DFT results

TiW4Ru5 (P4/mmm) by r²SCAN -> lattice constant a 2.870 Å, lattice constant c 17.89 Å, density 14.52 g/cm³, mean distance to the nearest neighbour 2.689 Å, shortest distance from W to its first shell of neighbours 2.728 Å, longest distance from W to its first shell of neighbours 2.870 Å
PtPdGe2 (Pmn21, No. 31), at 5 GPa by PBE -> lattice constant a 3.640 Å, lattice constant b 5.756 Å, lattice constant c 6.163 Å, density 11.49 g/cm³, mean distance to the nearest neighbour 2.498 Å, shortest distance from Pd to its first shell of neighbours 2.493 Å
SnSi6C7 (R3m), -0.75% uniaxial strain along [0001] by PBEsol -> lattice constant a 3.151 Å, lattice constant c 53.88 Å, density 3.991 g/cm³, mean distance to the nearest neighbour 1.887 Å, shortest distance from Si to its first shell of neighbours 1.833 Å, longest distance from Si to its first shell of neighbours 1.920 Å
TlGaBi2 (P4/mmm, No. 123) by PBEsol -> lattice constant a 4.714 Å, lattice constant c 5.000 Å, density 10.34 g/cm³, mean distance to the nearest neighbour 3.333 Å
SmMn6Si6 (P6/mmm, No. 191) by PBE -> lattice constant a 5.063 Å, lattice constant c 7.906 Å
CsErSe4 (P4/nbm), +1.6% uniaxial strain along [001] by PBEsol (remark: not the ground state) -> lattice constant a 6.117 Å, lattice constant c 9.133 Å, density 5.987 g/cm³, mean distance to the nearest neighbour 2.708 Å, shortest distance from Er to its first shell of neighbours 2.944 Å, longest distance from Er to its first shell of neighbours 2.944 Å
rock-salt tin monophosphide (Fm-3m, No. 225) by PBEsol -> lattice constant a 5.516 Å, density 5.923 g/cm³, mean distance to the nearest neighbour 2.758 Å, shortest distance from Sn to its first shell of neighbours 2.758 Å, longest distance from Sn to its first shell of neighbours 2.758 Å [experimental value: a = 5.536 Å (NaCl type, high-pressure phase quenched to ambient, powder X-ray diffraction), density = 5.86 g/cm³ (NaCl type, high-pressure phase quenched to ambient, powder X-ray diffraction)]
Ni2GaAs (Pmc21), -2% biaxial strain in the (001) plane by PBEsol -> lattice constant a 3.450 Å, lattice constant b 5.566 Å, lattice constant c 5.415 Å, density 8.368 g/cm³, mean distance to the nearest neighbour 2.329 Å, shortest distance from Ga to its first shell of neighbours 2.360 Å
SrCuHfO4 (I4mm, No. 107), at 2.5 GPa by PBEsol -> lattice constant a 3.742 Å, lattice constant c 11.95 Å, density 7.815 g/cm³, mean distance to the nearest neighbour 2.039 Å, shortest distance from O to its first shell of neighbours 1.871 Å, longest distance from O to its first shell of neighbours 2.082 Å
VAsCl (Amm2) by PBE+D3(BJ) -> lattice constant a 13.23 Å, lattice constant b 3.099 Å, lattice constant c 5.149 Å, density 5.075 g/cm³, mean distance to the nearest neighbour 2.473 Å, shortest distance from Cl to its first shell of neighbours 2.374 Å
Sr2HfSnO6 (I4/m, No. 87), -0.5% (001) biaxial strain by PBEsol -> lattice constant a 5.670 Å, lattice constant c 8.246 Å, density 7.122 g/cm³, mean distance to the nearest neighbour 2.160 Å, shortest distance from O to its first shell of neighbours 2.051 Å, longest distance from O to its first shell of neighbours 2.066 Å
ordered K0.5Na0.5GaTe2 (I422, No. 97) by PBEsol -> lattice constant a 8.284 Å, lattice constant c 6.839 Å, density 5.038 g/cm³, mean distance to the nearest neighbour 2.844 Å, shortest distance from Ga to its first shell of neighbours 2.652 Å, longest distance from Ga to its first shell of neighbours 2.652 Å
ordered Ge0.375Si0.625 (P3m1, No. 156), -1.5% (0001) biaxial strain by PBEsol -> lattice constant a 3.835 Å, lattice constant c 12.91 Å, density 3.617 g/cm³, mean distance to the nearest neighbour 2.361 Å, shortest distance from Ge to its first shell of neighbours 2.369 Å, longest distance from Ge to its first shell of neighbours 2.458 Å
Pr3MnBi5 (P63/mcm) by PBE -> lattice constant a 9.693 Å, lattice constant c 6.580 Å [experimental value: a = 9.585, c = 6.431 Å (193 K, X-ray diffraction)]
InGaAlP3 (Cm, No. 8), at 1 GPa by PBE -> lattice constant a 13.19 Å, lattice constant b 3.973 Å, lattice constant c 5.633 Å, density 3.788 g/cm³, mean distance to the nearest neighbour 2.399 Å, shortest distance from Ga to its first shell of neighbours 2.373 Å
simple cubic tin, at 4 GPa by PBEsol -> lattice constant a 2.965 Å, density 7.564 g/cm³, mean distance to the nearest neighbour 2.965 Å, shortest distance from Sn to its first shell of neighbours 2.965 Å, longest distance from Sn to its first shell of neighbours 2.965 Å, change in volume -5.989 % [experimental value: Sn (white, I41/amd) at ambient pressure: density = 7298 kg/m³ (293 K)]
GaAl2As3 (Imm2), -2.4% uniaxial strain along [100] by PBEsol -> lattice constant a 3.929 Å, lattice constant b 12.07 Å, lattice constant c 5.744 Å, density 4.247 g/cm³, mean distance to the nearest neighbour 2.445 Å, shortest distance from Ga to its first shell of neighbours 2.449 Å
La4CuAlO8 (C2/m, No. 12), +2.4% (010) biaxial strain by PBEsol -> lattice constant a 12.79 Å, lattice constant b 5.240 Å, lattice constant c 5.736 Å, density 6.688 g/cm³, mean distance to the nearest neighbour 2.108 Å, shortest distance from Al to its first shell of neighbours 1.836 Å
CsLaTi2S6 (P-6m2), at 3 GPa by PBEsol -> lattice constant a 6.457 Å, lattice constant c 5.584 Å, density 4.612 g/cm³, mean distance to the nearest neighbour 2.555 Å, shortest distance from S to its first shell of neighbours 2.378 Å, longest distance from S to its first shell of neighbours 2.400 Å
WO3 (Pm-3m), +1.6% biaxial strain in the (111) plane by PBEsol -> lattice constant a 3.825 Å, density 6.886 g/cm³, mean distance to the nearest neighbour 1.912 Å, shortest distance from W to its first shell of neighbours 1.912 Å, longest distance from W to its first shell of neighbours 1.912 Å, strain normal to the (111) plane -1.900 % [experimental value: unstrained WO3 (P21/c): density = 7.16 g/cm³ (specific gravity); unstrained WO3 (Pm-3m): a = 3.772 Å (powder)]
MgMnTe2 (P-4m2), +2.4% uniaxial strain along [001] by PBE -> lattice constant a 4.476 Å, lattice constant c 6.548 Å, density 4.234 g/cm³, mean distance to the nearest neighbour 2.752 Å, shortest distance from Te to its first shell of neighbours 2.730 Å, longest distance from Te to its first shell of neighbours 2.817 Å
Nd2Co15Ga2 (R-3m, No. 166) by PBE -> lattice constant a 8.440 Å, lattice constant c 12.29 Å
YFe3 (R-3m), +1.6% biaxial strain in the (0001) plane by PBE -> lattice constant a 5.171 Å, lattice constant c 24.02 Å, density 6.890 g/cm³, mean distance to the nearest neighbour 2.586 Å, shortest distance from Fe to its first shell of neighbours 2.446 Å, longest distance from Fe to its first shell of neighbours 2.597 Å [experimental value: unstrained YFe3 (PuNi3 type, R-3m): a = 5.133, c = 24.6 Å]
Ca2TiVO6 (P-1, No. 2) by PBE+U -> lattice constant a 5.439 Å, lattice constant b 5.450 Å, lattice constant c 9.405 Å